Computed values

* InTaF₃ in P2₁/c, no. 14: DFT-r2SCAN calculated density 6.45 g/cm^3, energy above the convex hull of competing phases 86 meV atom⁻¹, cohesive energy 5.02 eV/atom, DOS at EF 0.11 per eV per atom
* CuMg₂GaS₄ in I4̄2m, no. 121: DFT-r2SCAN E_f -1.16 eV/atom
* Co₃Ga in P6₃/mmc, no. 194: DFT-r2SCAN maximum magnetic moment on an individual atom 1.77 μ_B, magnetisation μ0M 1.27 T, Fermi-level spin polarization magnitude 73 %
* Sr₂Ca₂MnTiGe₂O₁₂ in P1, no. 1: DFT-r2SCAN E_f -2.74 eV/atom
* ZnGaGeN₃ in Pna2₁, no. 33: DFT-r2SCAN magnetization M 0.00 μB per atom
* HfSbPS₆ in P2₁/c, no. 14: r2SCAN+rVV10 computed Eg 2.15 eV
* Cu₁₂Si₁₂O₃₇ in P1, no. 1: r2SCAN+U maximum magnetic moment on an individual atom 1.08 μ_B, magnetisation μ0M 0.00 T, E(lowest non-FM order) − E(FM) -15 meV per magnetic atom
* PbHf₂O₂ in I4/mmm, no. 139, (001) surface: DFT-r2SCAN E_vac − EF 5.12 eV
* NaIn3 in C2/m: DFT-r2SCAN computed Eg 0.00 eV
* PaCmFe4 in P-3m1: DFT-r2SCAN elastic shear modulus 30 GPa, tensile modulus 83 GPa
* CuMoO₃ in P1̄, no. 2: DFT-r2SCAN calculated density 5.21 g/cm^3, energy above the convex hull of competing phases 89 meV atom⁻¹, cohesive energy 5.18 eV/atom
* Cr₂Mo₂Te₅ in P1̄, no. 2: r2SCAN+rVV10 calculated density 6.90 g/cm^3, energy above the convex hull of competing phases 64 meV atom⁻¹, cohesive energy 3.86 eV/atom, DOS at EF 0.35 per eV per atom
* Ni2CrRuO6 in R-3: r2SCAN+U E_f -1.45 eV/atom
* PdS₂O₇ in P6₃/m, no. 176: vdW-DF-cx magnetization M 0.00 μB per atom
* LaYO₃ in R3̄, no. 148, (011̄2) surface: DFT-r2SCAN IP 4.31 eV
* Fe₂VAl in Fm3̄m, no. 225, temperature: 300, grain: 50: DFT-HSE06 c-axis lattice thermal conductivity at room temperature from the Boltzmann transport equation with HSE06 104.89 W/(m·K) [measured: thermal conductivity 22.8 W/(m K) (polycrystal, 300 K, less the electrons' part, measured total less the Wiedemann-Franz part)]
* ScB in Pnma: DFT-r2SCAN mean atomic volume 13.5 A^3/atom
* SrTe in I4̄3m, no. 217: DFT-HSE06 computed Eg 1.54 eV [measured: SrTe (Fm-3m): smallest direct gap 3.6 eV (optical spectroscopy)]
* Mn4N3 in P4/mmm: DFT-r2SCAN magnetization M 0.01 μB per atom
* Be2V(PO4)2 in P21/c: r2SCAN+U E_f -2.65 eV/atom
* Mn₂Si₃O₈ in P222₁, no. 17: DFT-r2SCAN magnetization M 0.00 μB per atom
* SrGa2Sn3 in Pmn21: DFT-r2SCAN calculated density 5.80 g/cm^3, energy above the convex hull of competing phases -13 meV atom⁻¹
* PmTaBr₈ in P2₁/c, no. 14: r2SCAN+rVV10 (remark: 4f levels left out) computed Eg 2.06 eV
* Sn₂SbO₆ in P2₁, no. 4: r2SCAN+rVV10 E_f -1.81 eV/atom
* antifluorite Li₂O, (111) surface: DFT-r2SCAN E_surf 0.66 J/m2
* Sr₇Cu₄Tc₆O₂₁ in C2/m, no. 12: r2SCAN+U E_f -2.22 eV/atom
* CoSnF₄ in P2₁, no. 4: r2SCAN+U+rVV10 E_f -2.37 eV/atom
* FeCo₂Ga₄ in R3̄m, no. 166: DFT-r2SCAN (remark: the magnetic order is undecided) maximum magnetic moment on an individual atom 2.70 μ_B, magnetisation μ0M 0.00 T, Fermi-level spin polarization magnitude 0.00 %, E(lowest non-FM order) − E(FM) -3.9 meV per magnetic atom
* KAg₃Se₂ in C2/m, no. 12: DFT-HSE06 computed minimum vertical gap between the valence and conduction bands 0.85 eV, computed SOC-corrected band gap 0.73 eV [measured: band gap 1.0 eV (powder, UV-vis spectroscopy)]
* LaMnFeCrN₄ in Pmm2, no. 25: DFT-r2SCAN magnetization M 0.00 μB per atom
* Mn₂AlSn₃Si₃ in I4/mmm, no. 139: DFT-r2SCAN maximum magnetic moment on an individual atom 1.13 μ_B, magnetisation μ0M 0.00 T, Fermi-level spin polarization magnitude 0.00 %, E(lowest non-FM order) − E(FM) -88 meV per magnetic atom
* Y7Co5Ni12 in P-3m1: DFT-PBEsol mean atomic volume 14.2 A^3/atom